Simulation summary

At the PBE+D4 level, a (11-20)-oriented surface of ordered In0.5Ga0.5N [No. 156] (6.7 Å film) shows an electron affinity χ of 4.55 eV.
According to r²SCAN, Zn substituting for In (next to 3 As and 1 Sb) in InAlSbAs [P3m1] (1 in 9) has a length of lattice vector a of 4.269 Å, a cell length c of 21.50 Å, an average of the 4 shortest interatomic distances from the doping site of 2.518 Å and a ΔV/V (per-atom volumes) of -2.165 %.
According to PET-OMat-S (machine-learned potential), the neutral Sb vacancy in aluminum antimonide [No. 36] (under +1.2% of biaxial strain in the (11-20) plane, 32-atom cell, Al-rich) has a formation energy E_f of 3.05 eV.
According to revPBE, the (111) surface of Rh [Fm-3m] (6.6 Å film) (remark: doubtful: the k-mesh, or the interpolation on it, may be too coarse) has an electronic DOS in a window of about ±0.2 eV centered on the Fermi energy of 1.631 states/eV per atom.
At the GGA-PBEsol level, a Pb-for-In substitution (site 3 of 3) in ordered In1.5Ga0.5O3 [No. 146] (1 in 12) shows a substitutional energy of 2.20 eV.
According to PBE0@PBE, a two-dimensional crystal of α-germanium selenide (4 layers) has an ionization energy of 5.24 eV. In the lab, GeSe (orthorhombic (GeS-type, Pnma)) shows an ionisation energy of 5.47 eV (photoemission).
According to EAM (force field), Co5Pt4Pd [P4/mmm] has a second-order elastic constant C44 of 97.43 GPa.
At the GGA-PBEsol level, a (11-20)-oriented surface of aluminum oxide [No. 148] (7.2 Å film) shows an E_surf of 1.87 J/m². When Al2O3 (phase not stated) is measured, the mean surface energy is 0.905 J/m² (polycrystal).
At the r²SCAN level, Ga4PSb3 [Amm2] (remark: doubtful: it includes the strain energy of another functional's geometry) shows a ΔHf of -0.24 eV atom⁻¹.
At the LDA level, Lu2Fe3NiB4C2 [C222] shows a cell volume per atom of 10.1 A^3/atom.
At the GGA-PBEsol level, scandium aluminum indium nitride (Sc3AlIn2N6) [No. 8] shows an In–neighbour distance averaged over the 6 closest atoms of 2.269 Å and an Al–neighbour distance averaged over the 6 closest atoms of 2.160 Å.
According to SevenNet-0+D3(BJ) (machine-learned potential), the (11-20) surface of ferroelectric LiTaO3 [R3c] (5.1 Å film) has an E_surf of 1.32 J/m².
According to GGA-PBEsol, a neutral Y-on-In antisite defect in yttrium scandium indium nitride (YSc2InN4) [No. 119] (32-atom cell) has a calculated largest spacing between adjacent energy levels near the Fermi level of 0.502 eV and a calculated highest occupied to lowest unoccupied eigenvalue gap of 0.502 eV.
According to r²SCAN+rVV10, a Pb-for-Al substitution in ordered NiGa0.5Al0.5 [No. 225] (1 in 8) has an electronic DOS in a window of about ±0.4 eV centered on the Fermi energy of 0.445 states/eV per atom.
At the revPBE level, a (001)-oriented surface of hafnium nickel arsenide (HfNi4As2) [No. 136] (3.8 Å film) shows an electronic DOS in a window of about ±0.2 eV centered on the Fermi energy of 1.057 states/eV per atom.
According to LDA, a two-dimensional crystal of bismuth aluminum sulfide (BiAlS3) [No. 156] (1 layer) has a cleavage energy of 0.24 J/m².
At the SevenNet-0 (machine-learned potential) level, the Cu-Zr compound CuZr [No. 166] shows a cell volume per atom of 17.5 A^3/atom.
At the rSCAN level, the neutral Ta vacancy in tantalum carbide [No. 139] (under -1.6% of biaxial strain in the (001) plane, 32-atom cell) shows an electronic DOS in a window of about ±0.4 eV centered on the Fermi energy of 0.297 states/eV per atom.
According to PW91, a two-dimensional crystal of BiSb3Se2Te3S (remark: doubtful: it includes the strain energy of another functional's geometry) has a mixing enthalpy ΔH_mix with respect to BiSb3Se2Te4 and BiSb3Se2S4 in the same 2D structure of 8.464 meV atom⁻¹.
At the PBE+D3(BJ) level, laitakarite (Bi4Se3) [R-3m] (under +0.8% of biaxial strain in the (0001) plane) shows a length of lattice vector a of 4.310 Å and a cell length c of 39.09 Å. When unstrained Bi4Se3 (R-3m) is measured, a = 4.27, c = 39.9 Å (single crystal).
At the PET-MAD-S 1.6 (machine-learned potential) level, a (100)-oriented surface of osmium cadmium silicide (Os4Cd3Si3) [No. 12] (21.0 Å film) shows an E_surf of 1.29 J/m².
At the MEAM (force field) level, the (100) surface of PtNi5 [C2/m] (18.4 Å film) shows an E_surf of 1.50 J/m².
According to GGA-PBE, a (11-20)-oriented surface of ordered In0.5Ga0.5P0.5As0.5 [No. 160] (12.4 Å film) has an E_surf of 0.56 J/m².
At the PET-OMat-S (machine-learned potential) level, the K-Pb compound KPb2 [No. 227] shows a Poisson's ratio (Voigt–Reuss–Hill average) of 0.483.
According to PBE+D2, Li2H4O2BrCl [No. 11] has a calculated band gap of 5.16 eV.
At the RPBE level, a (001)-oriented surface of rutile molybdenum dioxide (6.3 Å film) (remark: doubtful: the cells may differ in a second way, such as a distortion that only some of them made, so their differences needn't come from the stated change) shows a net magnetic moment μ of 0.00 μ_B/atom.
At the GGA-PBEsol level, thorium cobalt silicide (ThCo2Si2) [No. 139] shows a net magnetic moment μ of 0.19 μ_B/atom.
At the GGA-PBE level, the neutral C vacancy (next to 1 Si and 3 Zr) in ZrSiC2 [No. 156] (32-atom cell, from the pure elements) shows a formation energy E_f of 1.13 eV.
According to LDA, SnGe2O6 [No. 5] has an electron band mass of 0.38 m₀.
According to MACE-MPA-0 (machine-learned potential), Cs2Zn2B2As3PO16 [P1] has a vt (polycrystal) of 1.931 km s⁻¹ and an elastic Debye temperature θD of 252.3 K.
According to GGA-PBEsol, the neutral Sn vacancy (site 2 of 2) in Ag-Cu-Ni-Sn compound AgCu3Ni2Sn2 [No. 6] (32-atom cell) has an average outward movement of the atoms coordinating the defect site of -0.277 Å and a largest atomic shift in the host crystal of 2.466 Å.
At the GGA-PBE level, hafnium germanate [No. 65] shows a calculated direct band gap of 1.536 eV.